Computed values

crystal  symmetry  method  result  experimental value
tetragonal TlSrBa₂  I4/m, #87  r2SCAN+rVV10  atomic volume 45.0 A^3/atom  -
tetragonal manganese bismuth  P4/nmm, #129  r2SCAN meta-GGA  max. atomic moment 4.23 μ_B; Js 0.79 T; magnitude of the spin polarization at the Fermi level 100 %; energy change from FM to the most stable non-FM ordering 11 meV per magnetic atom  MnBi (P63/mmc): ordered moment = 3.5 μB (single crystal, for Mn, 300 K, single-crystal neutron diffraction), saturation magnetisation = 0.855 T
rhombohedral TiBH  R3̄m, #166  DFT (PBE)  formation energy per atom -0.77 eV/atom  -
rhombohedral lithium thioantimonate  R3c, #161  r2SCAN meta-GGA  calculated density 2.60 g/cc; signed distance to the hull of all other phases (positive above) 48 meV atom⁻¹; E_coh 3.33 eV/atom  -
monoclinic Sn₂AcIBr₆  P2₁/m, #11  r2SCAN+rVV10  computed Eg 2.66 eV  -
tetragonal lanthanum oxyiodide  P4/nmm, #129  HSE06+D3  computed Eg 4.41 eV  optical gap = 4.82 eV (powder, diffuse reflectance edge)
tetragonal Al₃AgAs₂Se₂  P4̄m2, #115  r2SCAN meta-GGA  formation energy per atom -0.67 eV/atom  -
cubic cesium platinum iodide  Fm3̄m, #225  r2SCAN meta-GGA  formation energy per atom -0.97 eV/atom  -